Simulation summary

r2SCAN run on NaInS2 (R-3m) finished: density = 3.99 g/cm³
r²SCAN+rVV10 run on TaNbSe (P4/nmm) finished: density = 10.38 g/cm³, energy above competing phases = -13 meV/atom, cohesive energy = 6.56 eV/atom, states at Fermi level = 0.57 per eV per atom
r2SCAN run on YRh2GaB (Cmcm) finished: magnetic moment = 0.00 μB/atom
r2SCAN run on Zr2Cr3B14 (P-6m2) finished: magnetic moment = 0.00 μB/atom
r²SCAN+rVV10 run on HgPt2I6 (I4/mcm) finished: density = 6.14 g/cm³, cohesive energy = 2.55 eV/atom
r2SCAN run on Na2GeTeO6 (Fm-3m) finished: volume = 10.7 Å³/atom [experiment: Na2GeTeO6 (P-31c): volume = 11.96 Å³/atom (diffraction)]
r²SCAN+rVV10 run on Rb2Na4O3 (P-3m1) finished: bulk modulus = 22 GPa
r2SCAN run on Rb2KScF6 (R3) finished: formation energy = -3.54 eV/atom
r2SCAN run on NbNi2Be3 (Pmn21) finished: formation energy = -0.31 eV/atom
r²SCAN+rVV10 run on Ca2Y2S5 (Cmcm) finished: mass that the first step gives off as S = 3.4 %
r²SCAN+rVV10 run on Rb2CoSe2 (Ibam) finished: largest atomic moment = 2.30 μB, magnetisation = 0.00 T, lead of parallel spins over the best other order = -100 meV per magnetic atom
r²SCAN+U run on barium monoferrite (Cmc2_1) finished: density = 4.77 g/cm³, energy above competing phases = -28 meV/atom [experiment: density = 4.806 g/cm³ (orthorhombic, X-ray density, XRD Rietveld refinement)]
r²SCAN+rVV10 run on antimony(III) oxide (I4_1cd) finished: magnetic moment = 0.00 μB/atom
r²SCAN+U run on Ag2MnTeO6 (R3) finished: theoretical band gap = 1.44 eV
r2SCAN run on LiBiSe2 (P-3m1) finished: magnetic moment = 0.00 μB/atom
r²SCAN+rVV10 run on Ni8PbBi (Cm) (remark: the magnetic order is undecided) finished: magnetic moment = 0.45 μB/atom